Calculated properties

trigonal HfO$_{2}$ (space group P$\bar{3}$m1) | PBE+D3(BJ) | mean atomic volume: 13.9 A^3/atom; vs experiment: HfO2 (P21/c): volume 11.53 Å³/atom (diffraction)
trigonal La$_{2}$Au$_{2}$GeIn (space group P3m1) | PET-MAD-S 1.6 (machine-learned potential) | Hill shear modulus: 24.26 GPa | modulus of elasticity (Hill average): 65.49 GPa | C11: 115.5 GPa | C12: 76.06 GPa | C13: 58.53 GPa | C33: 72.34 GPa
tetragonal GaAl$_{2}$P$_{3}$ (space group I$\bar{4}$m2) | r²SCAN | bulk modulus: 90 GPa
Mn3Al (space group Fm-3m) | PET-OMat-S (machine-learned potential) (remark: not the ground state) | mean atomic volume: 11.9 A^3/atom